DFT results

Ti5VRhNi in Pmm2, No. 25 | HSE06 | calculated band gap: 0.00 eV
ordered W0.5Mo0.5S2 in P-6m2, No. 187, P-6m2 ordered phase, 0% dissimilar pairs | DSH | calculated band gap: 1.58 eV [expt.: W0.5Mo0.5S2 (alloy, P63/mmc): band gap 1.4 eV (photoluminescence at ambient conditions)]
ordered Ru3Al2Si0.5Ge0.5 in C2/m, No. 12, uniaxially strained by -1% along [100] | LDA | calculated band gap: 0.00 eV
KSnAs in P63mc, +1% biaxial strain in the (10-10) plane | HSE06@PBE | calculated band gap: 0.67 eV [expt.: unstrained KSnAs (P63mc): optical gap 0.65 eV (from a Tauc plot for an indirect gap, at an unstated temperature, by diffuse reflectance)]
MnPd8 in I4/mmm, No. 139, opposite spins on successive (101) layers | HSE12s | calculated band gap: 0.00 eV
Zr8CoNiGa2 in P422, No. 89 | AM05 | calculated band gap: 0.00 eV
ReTe2Cl12 in P-1, No. 2 | B1WC | calculated band gap: 2.09 eV
Mg2In3MnS8 in R-3m, No. 166 | PBEsol+SOC | calculated band gap: 0.00 eV
AgAl in Cmcm | LDA | calculated band gap: 0.00 eV
InGa6As6Sb in R3m, No. 160, under 2 GPa pressure | r2SCAN (remark: doubtful: the gap is so narrow that the bands may be crossed or inverted) | calculated band gap: 0.12 eV
Sc2TeSe in P4/mmm | HSE12 | calculated band gap: 0.00 eV
Zr2Pd2InP in I-42d | DD-r2SCANH | calculated band gap: 0.74 eV
NiAgCu2 in P2/m, No. 10, biaxial ε∥ = +2%, (100) plane | r2SCAN | calculated band gap: 0.00 eV
HgMoO4 (mercury(II) molybdate) in P2/c, No. 13 | HSE06 | calculated band gap: 2.94 eV
Rh2Ir3Pt3 in C222, No. 21 | OFR2 | calculated band gap: 0.00 eV
Zr2S in P6_3/mmc, No. 194 | rev-vdW-DF2 | calculated band gap: 0.00 eV
CoNi12Ag3 in P4/mmm, No. 123 | HSE12s | calculated band gap: 0.00 eV
ordered ScHf0.5Zr1.5Al3 in Imm2, No. 44, Imm2 ordered phase, 67% dissimilar pairs | HSE06 | calculated band gap: 0.00 eV
K2MnCl4Br2 in I4/mmm, No. 139 | PBEsol+DMFT | calculated band gap: 1.39 eV
MoPt3S8 in C2/m, No. 12, lattice parameters set to MoPt3Se8 values | BEEF-vdW | calculated band gap: 0.00 eV
TiMo3Se2Te6 in P3m1, No. 156 | HSE06 | calculated band gap: 0.00 eV
AlAsSe in P2_1/m, No. 11 | RS-DDH | calculated band gap: 1.86 eV
BaAg2 in P6/mmm, No. 191 | HSE06 | calculated band gap: 0.00 eV
Rh3Ni3Ru2Al8 in P4/mmm, No. 123, biaxial ε∥ = +0.5%, (001) plane | LDA | calculated band gap: 0.00 eV
SnGeO3 in R-3 | HSE06 | calculated band gap: 2.75 eV
Pb4MgSeTe4 in I4/mmm, No. 139, lattice parameters set to Pb4CdSeTe4 values | vdW-DF-cx | calculated band gap: 0.93 eV
CuScSeTe in R3m, -1.5% uniaxial strain along [11-20] | PBEsol (remark: doubtful: the gap is so narrow that the bands may be crossed or inverted) | calculated band gap: 0.03 eV
Pt3Ni3Ge4 in Cm, No. 8, under 5 GPa pressure | PBEsol | calculated band gap: 0.00 eV
CsCl-type iron monoaluminide, uniaxially strained by +2% along [110] | r2SCAN+SOC | calculated band gap: 0.00 eV [expt.: unstrained FeAl (Pm-3m): band gap 0 eV (metallic, no gap)]
W2Mn3Co in R-3m, No. 166 | r2SCAN | calculated band gap: 0.00 eV
Rb4HgP2 in R-3m, No. 166, lattice parameters set to K4HgP2 values | vdW-DF-cx | calculated band gap: 1.11 eV
MgPbZnSe3 in P3m1, No. 156 | sX-LDA | calculated band gap: 0.51 eV